Formula & Symmetry & System & Functional & Result & measured \\
\hline
RbCaCoH6 & F-43m & - & DFT (r2SCAN) & net magnetic moment 0.00 μB per atom & - \\
Sr4Cu2Ti2O11 & I4/mmm, no. 139 & - & DFT (r2SCAN) & net magnetic moment 0.00 μB per atom & - \\
BaMg5P4 & P-3m1, no. 164 & - & DFT (r2SCAN) & volume 22.2 Å³ per atom & - \\
CaHfGeO5 & C2/c & - & DFT (PBE) & calculated band gap 3.68 eV & - \\
BaZrB2O6 & P21, no. 4 & - & DFT (r2SCAN) & formation energy -3.09 eV per atom & - \\
RbAgCuF6 & C2/c, no. 15 & - & r²SCAN+rVV10 & largest altermagnetic splitting 0.14 eV; mean altermagnetic splitting 0.031 eV; lead of the best altermagnetic order over the best other 7.8 meV per magnetic atom & - \\
Cu2SnS4 & R-3m, no. 166 & - & hybrid DFT (HSE06) & calculated band gap 0.00 eV & - \\
demicheleite-(I) (BiSI) & Pnma & - & HSE06 with spin-orbit coupling & excess of the least direct gap over the band gap by HSE06 with spin-orbit coupling 0.08 eV; narrowing of HSE06's band gap by spin-orbit coupling 0.90 eV & - \\
Sc2OsPd & Fm-3m, no. 225 & - & DFT (r2SCAN) & calculated band gap 0.00 eV & - \\
Fe2GaMoO6 & R3, no. 146 & - & hybrid DFT (HSE06) & calculated band gap 1.14 eV & - \\
VO2 (vanadium(IV) oxide) & Pmn21, no. 31 & transition: Curie & r²SCAN+U fit to orders, Monte Carlo & Curie temperature by the fit to orders 114 K & - \\
V2Ga5 & P4/mbm, no. 127 & - & DFT (PBE) & volume 15.5 Å³ per atom & volume = 15.47 Å³/atom (diffraction) \\
SrCo3(P2O7)2 & P21/c & - & r²SCAN+U & formation energy -2.40 eV per atom & - \\
Co2SnSe3S & Cm, no. 8 & element: Co & r²SCAN+U+V (U and V by linear response) & largest moment of an atom by r2SCAN+U+V 2.57 μB & - \\
Y2RuZn3 & R-3m, no. 166 & - & DFT (r2SCAN) & net magnetic moment 0.00 μB per atom & - \\
NiSc4BN4 & P4/nmm, no. 129 & - & DFT (r2SCAN) & formation energy -1.79 eV per atom & - \\
KAuBr4 & P21/c, no. 14 & - & r²SCAN+rVV10 & net magnetic moment 0.00 μB per atom & - \\
Li2TiGeO5 & P4/nmm, no. 129 & - & DFT (r2SCAN) & bulk modulus 103 GPa & - \\
MnPdGe & P-62m, no. 189 & - & DFT (PBE) & formation energy -0.26 eV per atom & - \\
Eu3Ag2 & P4/mbm & - & DFT (r2SCAN) & volume 30.7 Å³ per atom & volume = 32.32 Å³/atom (diffraction) \\
tetragonal LiYO2 & - & - & DFT (PBE) & formation energy -2.91 eV per atom & - \\
ordered Cd0.5Zn0.5Te & P-4m2, no. 115 & - & hybrid DFT (HSE06) & calculated band gap 1.75 eV & - \\
Li3Mn2GeP & P4mm & - & DFT (r2SCAN) & largest atomic moment 3.80 μB; magnetisation 0.00 T; lead of parallel spins over the best other order -355 meV per magnetic atom & - \\
SrPbO2 & Cc, no. 9 & - & r²SCAN+rVV10 & net magnetic moment 0.00 μB per atom & - \\
Fe3NbN4 & Pm-3m, no. 221 & - & DFT (r2SCAN) & volume 9.8 Å³ per atom & - \\
Pd8In2Se & P4/mmm, no. 123 & - & DFT (r2SCAN) & bulk modulus 152 GPa & - \\
BaGeB2O6 & P1, no. 1 & - & DFT (r2SCAN) & net magnetic moment 0.00 μB per atom & - \\
Cs2KYbF6 & Fm-3m, no. 225 & - & DFT (r2SCAN) & density 4.77 g/cm³; energy above competing phases -43 meV/atom; cohesive energy 4.43 eV/atom & - \\
Rb2LuYO4 & P-3m1, no. 164 & - & DFT (r2SCAN) & volume 16.6 Å³ per atom & - \\
CdGaAlS4 & P3m1 & - & HSEsol & net magnetic moment 0.00 μB per atom & - \\
Zr3Al3C5 & R3m & - & DFT (r2SCAN) & bulk modulus 203 GPa & Zr3Al3C5 (P63/mmc): bulk modulus = 202 GPa (ceramic) \\
AgCuO2 & C2/m, no. 12 & - & DFT (PBE) & volume 13.5 Å³ per atom & AgCuO2 (R-3m): volume = 12.39 Å³/atom (diffraction) \\